Simulation summary

rhombohedral NbTiN₂ (R3m)
functional: r2SCAN
formation enthalpy: -1.27 eV/atom

rocksalt titanium monocarbide (Fm-3m)
functional: PBE
formation enthalpy: -0.88 eV/atom
lab value: formation enthalpy -0.959 eV/atom (NaCl type, 298 K)

tetragonal TiWGe₂ (P4mm)
functional: PBEsol
K0: 173 GPa

tetragonal Na₂PtH₄ (I4/mmm), (001) biaxial strain, ε = -1%
functional: PBEsol
cell parameter a: 5.140 Å
lattice constant c: 6.681 Å
ρ_calc: 4.611 g/cm^3
mean nearest-neighbour distance: 1.884 Å
shortest Na–X distance (X in the first shell): 2.474 Å
first-shell Na bond distance (max.): 2.474 Å
lab value: unstrained Na2PtH4 (I4/mmm): a = 5.27, c = 6.8 Å (diffraction)

hexagonal TiTaN₂ (P-6m2)
functional: r2SCAN
θD from the mean sound velocity: 629.3 K

argutite (germania)
functional: PBEsol
c33: 534.3 GPa
c44: 140.9 GPa
Poisson's ratio (Voigt–Reuss–Hill average): 0.260
polycrystalline longitudinal sound velocity: 8.112 km/s
aggregate shear-wave velocity VS: 4.623 km/s
θD from the mean sound velocity: 723.8 K
lab value: C33 599.4 GPa (single crystal, ultrasonics), C44 161.5 GPa (single crystal, ultrasonics), Poisson's ratio 0.256 (rutile, 293 K, Hill average of single-crystal elastic constants, ultrasonic pulse), longitudinal speed of sound 8.56 km/s (rutile, 298 K), transverse speed of sound 4.9 km/s (rutile, 298 K), Debye temperature 870 K (tetragonal)

orthorhombic Li₂PdO₂ (Immm), -2.25% uniaxial strain parallel to [010]
functional: MACE-MPA-0 (machine-learned potential)
ΔE vs. the undeformed cell: 2.026 meV atom⁻¹
uniaxial stress σ (positive in tension): -2.684 GPa

ZnSiN2 (R-3m), +0.8% biaxial strain in the (0001) plane
functional: PBE
CBM effective mass: 0.43 m₀

tetragonal ordered Cd₀.₅Zn₀.₅S (P-4m2), (001) biaxial strain, ε = -1.2%
functional: PBEsol
mean atomic volume: 21.6 Å3/atom

tetragonal TaNbMo (I4mm), at the lattice parameters of TaWMo
functional: r2SCAN
mean density of states in a window of roughly ±0.2 eV centred on EF: 0.837 states/eV per atom
average band velocity magnitude at EF: 5.544 10⁵ m/s
intraband plasma frequency ωp (isotropic average): 7.452 eV
ωp (basal plane): 7.952 eV
ωp ∥ c: 6.334 eV
ρ0λ averaged over transport directions: 6.351 10⁻¹⁶ Ω m²

anti-rutile dititanium nitride, (001) biaxial strain, ε = +2.4%
functional: LDA
mean density of states in a window of roughly ±0.2 eV centred on EF: 0.481 states/eV per atom
ΔE vs. the undeformed cell: 20.27 meV atom⁻¹
mean in-plane stress σ∥ (positive = tensile): 10.89 GPa

hexagonal NaInO₂ (sodium indate) (P6₃/mmc)
functional: r2SCAN
CBM effective mass: 0.27 m₀

cubic boron arsenide (F-43m), under an applied pressure of 6 GPa
functional: PBEsol
mean atomic volume: 13.1 Å3/atom
lab value: BAs (F-43m) at ambient pressure: volume 13.63 Å³/atom (diffraction)

B3 zinc(II) oxide, +2.4% uniaxial strain parallel to [110]
functional: GW (G₀W₀@PBE)
computed smallest direct gap: 1.734 eV
lab value: unstrained ZnO (zinc blende, F-43m): band gap 3.27 eV

rhombohedral SrSi₂ (strontium disilicide) (R-3m)
functional: PET-OMAD-S (machine-learned potential)
formation enthalpy: -0.37 eV/atom
lab value: SrSi2 (I41/amd): formation enthalpy -120.9 kJ/mol (298 K, Knudsen effusion mass spectrometry and weight loss)

cubic AgAl₃ (Pm-3m)
functional: PBEsol
Poisson's ratio (Voigt–Reuss–Hill average): 0.381
polycrystalline longitudinal sound velocity: 5.068 km/s
aggregate shear-wave velocity VS: 2.221 km/s
θD from the mean sound velocity: 293.8 K

tetragonal InBN₂ (P-4m2)
functional: GW (G₀W₀@PBE)
computed smallest direct gap: 1.634 eV

rhombohedral Ba₂AsCl (R-3m)
functional: PET-OMAD-S (machine-learned potential)
formation enthalpy: -1.70 eV/atom

zinc-blende InP (F-43m), +0.75% biaxial strain in the (111) plane
functional: PBE
ΔE vs. the undeformed cell: 0.968 meV atom⁻¹
mean in-plane stress σ∥ (positive = tensile): 0.963 GPa

cubic strontium chloride
functional: revPBE+D3
computed smallest direct gap: 5.884 eV
lab value: band gap 7.5 eV (Cl K and L2)

cubic sodium antimonide
functional: PBEsol
remark: without LO-TO splitting
maximum zone-center phonon frequency (no LO-TO splitting): 165 1/cm

rocksalt cadmium(II) oxide
functional: SevenNet-0 (machine-learned potential)
mean atomic volume: 13.7 Å3/atom
lab value: volume 12.94 Å³/atom (diffraction)

YCu (Pm-3m)
functional: r2SCAN
electrical resistivity at 300 K: 18.6 μΩ cm

YCu2In (Fm-3m), on the lattice of YAg2In
functional: LDA
lowest zone-centre optic mode frequency (negative when imaginary): 67.71 1/cm

tetragonal Mo₃Ag (P4/mmm)
functional: LDA
mean density of states in a window of roughly ±0.2 eV centred on EF: 0.783 states/eV per atom
average band velocity magnitude at EF: 5.512 10⁵ m/s

orthorhombic Li₅Mg₃ (Cmmm)
functional: PBEsol
mean atomic volume: 19.9 Å3/atom

monoclinic ordered MgTe₀.₂₅Se₀.₇₅ (Cm)
functional: PET-OMAD-S (machine-learned potential)
formation enthalpy: -1.11 eV/atom

RuMo3N4 (P-6m2)
functional: r²SCAN+SOC
mean atomic volume: 10.1 Å3/atom

cubic CaAuSb (F-43m)
functional: PET-OMAD-S (machine-learned potential)
remark: without LO-TO splitting
maximum zone-center phonon frequency (no LO-TO splitting): 201 1/cm

YInN2 (R-3m)
functional: PBE
mean atomic volume: 13.9 Å3/atom

tetragonal ordered Zn₀.₅Hg₀.₅Te (P-4m2)
functional: PBEsol+D3(BJ)
remark: doubtful: it includes the strain energy of another functional's geometry
excess enthalpy over a mechanical mixture of F-43m ZnTe and F-43m HgTe: 12.43 meV atom⁻¹

Ca2NCl (R-3m)
functional: PBEsol
G_Hill: 42.07 GPa
E_Hill: 103.7 GPa
c11: 135.2 GPa
c12: 38.10 GPa
c13: 30.82 GPa